First-principles data

Measurements on ZrSb2 (Pnnm) find a volume of 24.13 Å³/atom (diffraction). When ZrSb2 [Fddd] is calculated with PET-OMAD-S (machine-learned potential), the atomic volume is 22.5 Å³/atom.
When AlBN2 [P3m1] is calculated with PBE, the relative permittivity εr (electronic contribution, averaged over directions) is 4.892.
We ran PET-OMat-S (machine-learned potential) on TiNbCo4Al2 [P-4m2] and found that its bulk modulus B0 is 176 GPa.
We ran PET-OMAD-S (machine-learned potential) on Mg2GeSiN4 [P21] and found that its Hill-averaged shear modulus GH is 91.45 GPa, its Young's modulus (Voigt–Reuss–Hill average) is 230.8 GPa, its ν_VRH is 0.262, its polycrystalline P-wave velocity is 8.637 km/s, its transverse sound velocity vt of the polycrystalline aggregate is 4.905 km/s and its elastic Debye temperature θD is 725.3 K.
When TiCoNi2Al2 [Amm2] (at 4 GPa) is calculated with PBEsol, the density of states within about 0.2 eV of the Fermi energy is 0.626 states/eV per atom.
As measured, unstrained CoSi2 (Fm-3m) has a volume of 12.87 Å³/atom (diffraction). We ran r²SCAN on fluorite-type CoSi2 [Fm-3m] (-0.5% isotropic strain within the (111) plane) and found that its atomic volume is 12.4 Å³/atom.
When SnGe [P6_3mc] is calculated with rev-vdW-DF2 (remark: doubtful: it includes the strain energy of another functional's geometry), the total energy with respect to the I-4m2 structure is -89.05 meV/atom.
We ran PBE+D3(BJ) on Sb10S3 [R-3m] and found that its crystal density is 6.215 g/cm³, its mean nearest-neighbour distance is 2.852 Å, its lattice parameter a is 4.186 Å, its c is 69.40 Å and its average first-shell bond length around the S site is 2.816 Å.
We ran PET-OMAD-S (machine-learned potential) on GaInBN3 [P3m1] (remark: without LO-TO splitting) and found that its maximum zone-center phonon frequency (no LO-TO splitting) is 1114 cm-1.
When WCo2Al [Fm-3m] (no spin) is calculated with SCAN (remark: doubtful), the density of states within about 0.4 eV of the Fermi energy is 1.247 states/eV per atom.
When RuWO5 [Amm2] is calculated with PBEsol, the atomic volume is 12.7 Å³/atom.
We ran MACE-MPA-0 (machine-learned potential) on Mg3FeSi2O8 [Pmc2_1] (+1% isotropic strain within the (001) plane) and found that its E(ε) − E(0) is 1.673 meV/atom and its avg. in-plane stress (+ = tension) is 2.429 GPa.
We ran rigid-ion Morse (force field) on Ruddlesden-Popper Sr2SnO4 [I4/mmm] (-1% isotropic strain within the (100) plane) and found that its E(ε) − E(0) is 2.300 meV/atom and its avg. in-plane stress (+ = tension) is -2.505 GPa.
When GeSiC2 [P-6m2] (at a pressure of 2 GPa) is calculated with PBE+D3(BJ), the atomic volume is 14.2 Å³/atom.
We ran HSE06 on a two-dimensional crystal of Sb2Te3 and found that its conduction band minimum below the vacuum level is 4.10 eV.
We ran PBE+D3(BJ) on ScSbSeTe2 [P2_1/m] (-3% isotropic strain within the (001) plane) (remark: doubtful) and found that its electron band mass is 0.67 m_e.
We ran LDA on MgCdZn4S6 [R3m] (+1% biaxial strain parallel to (11-20), zero out-of-plane strain) and found that its electron band mass is 0.17 m_e.
We ran PBEsol on InAlSb2 [Cm] and found that its smallest first-neighbour distance of antimony is 2.820 Å and its distance from antimony to the furthest atom in its first coordination sphere is 3.080 Å.
We ran PBE on Cs3RbPt2Cl12 [P-4m2] (strained +4.5% in shear between [001] and [100]) (remark: without LO-TO splitting) and found that its maximum zone-center phonon frequency (no LO-TO splitting) is 318 cm-1.
When Al2PAs [R3m] is calculated with GW (G0W0 from PBE), the calculated VBM–CBM gap is 2.03 eV.
We ran PBE on Sc3GaC [Pm-3m] and found that its polycrystalline P-wave velocity is 7.341 km/s, its transverse sound velocity vt of the polycrystalline aggregate is 4.632 km/s and its elastic Debye temperature θD is 578.8 K.
When fluorite-type NiSi2 is calculated with LDA, the density of states within about 0.2 eV of the Fermi energy is 0.303 states/eV per atom and the average electron speed at the Fermi level is 7.005 10⁵ m/s.
We ran LAK on Sn2STe [P4/mmm] and found that its calculated VBM–CBM gap is 0.00 eV.
When HfTi2GeO8 [Pmmm] is calculated with PBEsol, the lattice parameter a is 3.005 Å, the lattice constant b is 6.555 Å, the c is 6.566 Å, the crystal density is 6.097 g/cm³ and the mean nearest-neighbour distance is 1.951 Å.
When Nb2O5 (α) is measured, the electron mass is 4 m_e (oxygen-deficient, n-type, Seebeck effect). We ran PBE on Nb2O5 [Pmm2] (+4.5% biaxial strain in the (001) plane, other dimensions held) and found that its electron band mass is 0.57 m_e.
We ran LDA on HfS2 [P6_3/mmc] (remark: doubtful) and found that its density of states within about 0.2 eV of the Fermi energy is 0.135 states/eV per atom.
We ran SCAN on SbSCl [Pnma] (lattice fixed to that of SbSBr) and found that its calculated VBM–CBM gap is 1.76 eV.
When SnWS2Se2 [P-6m2] is calculated with PBE+D3(BJ), the ρλ along the c-axis is 6539 10⁻¹⁶ Ω m².
We ran PBEsol on In3AlN2Sb2 [Pmm2] and found that its formation enthalpy is 0.05 eV/atom.
We ran r²SCAN on TiPt2NiSi4 [Pm] (+2.4% biaxial strain parallel to (010), zero out-of-plane strain) and found that its density of states within about 0.2 eV of the Fermi energy is 0.544 states/eV per atom.
When ScBi2TiO6 [R3] (-4.5% isotropic strain within the (0001) plane) is calculated with r2SCAN+rVV10, the density of states within about 0.2 eV of the Fermi energy is 0.551 states/eV per atom.
When Ba2BiTaO6 [Pmm2] is calculated with rVV10, the electron band mass is 1.14 m_e.